First-principles data

We ran PBE on WTiSi2 (space group P-6m2) and found that its E_f is -0.3 eV/atom.

When NiAuSn8 (space group C222) (+1.5% uniaxial strain along [001]) is calculated with PBE, the electronic density of states near the Fermi level (within about 0.2 eV) is 0.424 states/eV per atom and the axial stress under uniaxial loading (tensile positive) is 1.280 GPa.

When SnGe (space group P63/mmc) is calculated with PET-MAD-S 1.6 (machine-learned potential), the Debye temperature Θ_D from the average sound velocity is 132.4 K.

We ran PBEsol on CsGaF4 (space group I-4m2) and found that its orientationally averaged electronic relative permittivity ε_r,∞ is 2.102, its zero-frequency electronic refractive index (directional average) is 1.450 and its optical birefringence (extraordinary minus ordinary) is 0.010.

In the lab, Ge (Fd-3m) shows a volume of 22.63 Å³/atom (298 K, diffraction). We ran LDA on 4H-Ge (space group P63/mmc) and found that its mean atomic volume is 23 A^3/atom.

We ran PET-MAD-S 1.6 (machine-learned potential) on ordered Sn0.25Ge0.5Si0.25O2 (space group Immm) (remark: without LO-TO splitting) and found that its highest Γ-point phonon frequency is 879 cm^-1.

When La2O2Se (space group P-3m1) (-3% biaxial strain in the (0001) plane) is calculated with HSE06@PBE, the calculated lowest direct band-gap energy E_dir is 3.704 eV.

In the lab, MgAl2O4 (Cmcm) shows a = 2.798, b = 9.253, c = 9.446 Å (single crystal, single-crystal X-ray diffraction, on the paper's own axes). In the lab, MgAl2O4 (spinel, Fd-3m) shows a density of 3.58 g/cm³. We ran PBEsol on calcium titanate-type MgAl2O4 and found that its crystal density is 3.938 g cm⁻³, its mean nearest-neighbour (NN) spacing is 1.904 Å, its unit-cell edge length a is 2.782 Å, its length of lattice vector b is 9.192 Å, its unit-cell parameter c is 9.382 Å and its shortest interatomic distance involving Al is 1.839 Å.